DFT results

crystal, symmetry, case, experiment, theory, remark, result
ordered FeAsTe0.75Se0.25, P1, -, -, PET-OMat-S (machine-learned potential), -, bulk modulus K 126 GPa
magnesium cadmium zinc selenide Mg3Cd2ZnSe6, P3m1, "Bi incorporated on the Se sublattice (next to 1 Mg and 3 Zn), 1 of 24 replaced", -, DFT (PBEsol), "doubtful: the moment doesn't fit the electron count, so bands are partly filled on this k-mesh", total magnetization of the cell 0.556 Bohr magnetons; largest local magnetic moment (spin contribution) 0.142 Bohr magnetons
pyrite-type ZnSe2, Pa-3, -, a = 6.293 Å, DFT (PBEsol), -, crystallographic density Dx 6.096 g/cm3; mean nearest-neighbour distance 2.460 Å; unit-cell parameter a 6.243 Å; Zn–neighbour distance averaged over the 6 closest atoms 2.621 Å
barium iron silicide BaFe2Si2, I4/mmm, -, -, PBEsol+DMFT, -, long-time d-shell moment in the paramagnet (maximum over sites) 0.405 Bohr magnetons; largest instantaneous d-shell magnetic moment 1.717 Bohr magnetons; quasiparticle mass enhancement 1.529
cadmium silicon phosphide chalcopyrite, -, "Mn incorporated on the Cd sublattice, 1 of 10 replaced", -, SevenNet-0 (machine-learned potential), -, substitution energy 0.2 eV
LiCd3Ti4Al4Ga4, Fmm2, -, -, r2SCAN meta-GGA, -, Li–neighbour distance averaged over the 12 closest atoms 2.815 Å
TaSn2SSe5, P3m1, "neutral S-on-Se antisite (site 2 of 5), 36-atom cell", -, AM05, -, density of states N(E) averaged over approximately EF ± 0.4 eV 0.245 states/eV per atom
Mg6STeSe4, C2/m, -, -, PET-OMat-S (machine-learned potential), -, Hill shear modulus 39.14 GPa; Young's modulus E in the Hill approximation 95.78 GPa; highest zone-center phonon frequency of the computed cell 318.8 cm^-1; mixing enthalpy with respect to C2/m Mg6SSe5 and C2/m Mg6STe5 14.71 meV atom⁻¹; Poisson's ratio (Voigt–Reuss–Hill average) 0.224; polycrystalline longitudinal sound velocity 5.224 km s⁻¹
Hf4InC2Sb, -, "thin film exposing the (11-20) face, around 8 Å in thickness, indices relative to the ordered structure's axes, outermost Sb exchanged for P", -, N12, -, calculated E_gap 0.0 eV
ordered In0.25Ga0.75P0.25As0.75, R3m, "Cd incorporated on the In sublattice, 1 of 4 replaced", -, DFT (PBEsol), "doubtful: the moment doesn't fit the electron count, so bands are partly filled on this k-mesh", total magnetization of the cell 0.554 Bohr magnetons; largest local magnetic moment (spin contribution) 0.076 Bohr magnetons
terbium thallium selenide TbTlSe2, R-3m, -, -, v2-sregTM, -, density of states N(E) averaged over approximately EF ± 0.2 eV 1.309 states/eV per atom; avg. Fermi velocity vF 0.564 10⁵ m/s; degree of spin polarisation around EF -96.81 %; largest local magnetic moment (spin contribution) 5.768 Bohr magnetons
VMo4GeSi2, C2/c, "Al substituting for Ge, 1 in 4", -, DFT-LDA, -, density of states N(E) averaged over approximately EF ± 0.4 eV 0.605 states/eV per atom